First-principles data

BaCaO6Ru2 (No. 31), pressure: 5 GPa by DFT-r2SCAN → calculated E_gap 0.0 eV
Cl6InKZn (No. 149) by evGW0@r2SCAN → calculated E_gap 6.9 eV
AsC2SeY4 (No. 10) by DFT-HSE06 → calculated E_gap 0.0 eV
AlIn2Sb3 (No. 139), uniaxial strain ε = +3% along [110] by DFT-r2SCAN → calculated E_gap 0.0 eV
MoTe4W (No. 38) by DFT-HSE06 → calculated E_gap 1.4 eV
In4BAs4Sb (R3m) by DFT-PBEsol → calculated E_gap 0.0 eV
BaCaO6Ti2 (No. 99) by DFT (LDA) → calculated E_gap 1.7 eV
AsGa2In8PSb8 (No. 21) by GAM → calculated E_gap 0.0 eV
Fe2InTi (No. 123), AFM ↑↑↓↓ by TM → calculated E_gap 0.0 eV
Cr2Rh3 (No. 139), applied [110]–[001] shear of +6.75% by DFT-PBEsol → calculated E_gap 0.0 eV
Mn2CoInN (P4/mmm), +2% biaxial strain in the (001) plane by DFT-HSE06 → calculated E_gap 0.0 eV
AlIn3P2Sb2 (No. 38) by N12-SX → calculated E_gap 0.8 eV
AsBrTe (No. 156) by GW (G0W0@r2SCAN) → calculated E_gap 1.6 eV
CaGeLi2 (No. 225) by DFT-HSE06 → calculated E_gap 0.3 eV
Al2Fe3Ti (No. 123) by MN15-L (remark: doubtful) → calculated E_gap 0.0 eV
Ga4In2P3Sb3 (No. 156), using the In2Al4P3Sb3 cell parameters by DFT-PBEsol → calculated E_gap 0.0 eV
AlMo3 (No. 71) by DFT (LDA) → calculated E_gap 0.0 eV; vs measured: AlMo3 (Pm-3n): band gap 0 eV (a metal, no gap)
SZn (No. 186) by DFT-r2SCAN → calculated E_gap 2.7 eV; vs measured: SZn (phase not stated): band gap 3.6 eV (bulk)
InN3SiZn (No. 9), using the ZnInGeN3 cell parameters by r2SCAN+rVV10 → calculated E_gap 1.6 eV
SnSr3Te4 (No. 25), ε = +2% along [001], all other strain components zero by DFT-r2SCAN → calculated E_gap 1.2 eV
zincblende InP, applied [001]–[110] shear of +2.25% by DFT-PBEsol → calculated E_gap 0.5 eV; vs measured: unstrained InP (zincblende, F-43m): band gap 1.34 eV (300 K, direct)
C8H6Se2 (P21/c), at 3 GPa by HLE17 → calculated E_gap 2.3 eV
CCo2Sc (No. 180) by DFT-PBEsol → calculated E_gap 0.0 eV
Al5Ni2Rh (No. 44) by DFT-HSE06 → calculated E_gap 0.0 eV
Co6SnTeSe (I4mm), no spin by HSEsol → calculated E_gap 0.0 eV
Ru4Pd4Ni (I4/mmm), +3% uniaxial strain along [001] by LDA (VWN) → calculated E_gap 0.0 eV
CrHfN3V (No. 156) by DFT-r2SCAN → calculated E_gap 0.0 eV
C6F4Br2 (P21/c), on the lattice of C6F4I2 by DD-r2SCANH → calculated E_gap 6.5 eV
CaTaNbRu3 (I4/mmm) by DFT-HSE06 → calculated E_gap 0.0 eV
Cu3S2Se (P-4m2) by DFT-r2SCAN → calculated E_gap 0.0 eV
Y3Lu3Ta2O14 (C2) by HSE06@PBE → calculated E_gap 5.5 eV
Ga5H9 (No. 107) by HSE06+D3(BJ) → calculated E_gap 3.2 eV